DFT results

[PET-OMat-S (machine-learned potential)] In1 N3 Y2 (P-3m1): shear modulus (Hill average) = 85.17 GPa, Young's modulus (Hill average) = 215.3 GPa, elastic constant C11 = 293.8 GPa, elastic constant C12 = 94.09 GPa, elastic constant C13 = 77.87 GPa, elastic constant C33 = 280.6 GPa
[MACE-MPA-0 (machine-learned potential)] Ir4Ni4Ge3Si5 (Pm): energy of formation = -0.49 eV/atom
[PET-OMAD-S (machine-learned potential)] ordered Al3Si0.5Ge0.5 (P-6m2), -1.5% [1-100] uniaxial strain: volume = 16.1 Å³/atom
[r2SCAN meta-GGA] Cd1 Ge2 O7 Sn1 (C2), (001)-plane biaxial strain: -1.6%: volume = 12.8 Å³/atom
[DFT (PBEsol)] 1T-LiTiS2 (P-3m1): density of states within about 0.2 eV of the Fermi level = 0.487 states/eV per atom, mean Fermi velocity = 3.899 10⁵ m/s, Drude plasma energy (mean over directions) = 3.878 eV, Drude plasma energy (in the basal plane) = 4.547 eV, Drude plasma energy (along c) = 1.941 eV, resistivity times mean free path, ρλ (mean over directions) = 14.26 10⁻¹⁶ Ω m²
[TPSS] ordered HgS0.5Se0.5 (R-3m), lattice fixed to that of Pb2SSe: density of states within about 0.2 eV of the Fermi level = 0.570 states/eV per atom, mean Fermi velocity = 3.913 10⁵ m/s
[SevenNet-l3i5 (machine-learned potential)] O2 Pb1 Sn1 Te1 (I4mm): lowest optical phonon at the zone centre (negative if imaginary) = 29.10 cm⁻¹
[r2SCAN meta-GGA] Al2 Lu1 O6 Sc1 (I-42m): hole mass (harmonic mean over directions) = 1.180 m_e
[r2SCAN meta-GGA] Cd2 Co3 Cu3 N2 (P-4m2), (001)-plane biaxial strain: +1.6%: density of states within about 0.2 eV of the Fermi level = 0.387 states/eV per atom, spin polarisation near the Fermi level = -51.74 %, largest spin moment on one atom = 1.225 μB
[PET-MAD-S 1.6 (machine-learned potential)] wurtzite ZnTe (P63mc) (remark: without LO-TO splitting): top optical phonon = 180 cm-1; vs experimental value: ZnTe (zinc blende, F-43m): highest zone-centre phonon = 177 cm⁻¹ (single crystal, 300 K, off-resonance Raman)
[WC] Cr1 Li1 Ru2 (Fm-3m), (001)-plane biaxial strain: -1%: density of states within about 0.2 eV of the Fermi level = 0.805 states/eV per atom, mean Fermi velocity = 3.489 10⁵ m/s
[PET-OMat-S (machine-learned potential)] RuCo3Si8 (R-3m), +1.2% uniaxial strain along [1-100]: energy relative to the unstrained cell = 0.787 meV/atom, uniaxial stress, positive in tension = 1.508 GPa